Computed values

Formula  Space group  System  expt.  Functional  Remark  Result
Hf1 O6 Si1 Zn2  R3  -  -  PBE  -  calculated density 6.807 g/cm3; average nearest-neighbor distance ⟨d_NN⟩ 1.891 Å; lattice constant a 5.148 Å; c-axis length 13.82 Å; average nearest-neighbor distance at the 6-coordinate Hf site 2.094 Å
NaZn2  P6/mmm  -  -  PET-OMAD-S (machine-learned potential)  without LO-TO splitting  top zone-centre optical mode 194 1/cm
Mg3O2S  P-3m1  -  -  PBE  -  calculated electronic band gap 0.49 eV
S7 Se1 Sn4  -  2D form  -  PBEsol  doubtful  electron affinity χ 5.19 eV
Al2 N4 Sc1 Y1  P4/mmm  -  -  LDA  -  conduction-band effective mass 0.26 m_0
ilmenite-type MnSnO₃  R-3  +0.75% [1-100] uniaxial strain  unstrained MnSnO3 (R-3): volume 12.02 Å³/atom (diffraction)  rigid-ion Morse (force field)  -  V/N 12.2 Å^3/atom
Mo1 Se8 W3  Pmm2  -1.6% [100] uniaxial strain  -  GFN1-xTB (tight binding)  -  V/N 18.8 Å^3/atom
Hf1 S1 Se1  P2/m  -  -  vdW-DF-cx  -  compression modulus 39 GPa
Ge2 O8 Si1 W1  P3  -  -  PBEsol  -  calculated electronic band gap 3.12 eV
Fe1 O4 Ta1  P2₁/c  +2.4% [100] uniaxial strain  -  AM05  -  magnetization M 0.00 μB/atom
Ba1 Ni2 O8 V2  R-3  -  -  TPSS  -  magnetization M 0.00 μB/atom
alpha-Al  -  -  bulk modulus 75 GPa (293 K)  LAK  -  compression modulus 96 GPa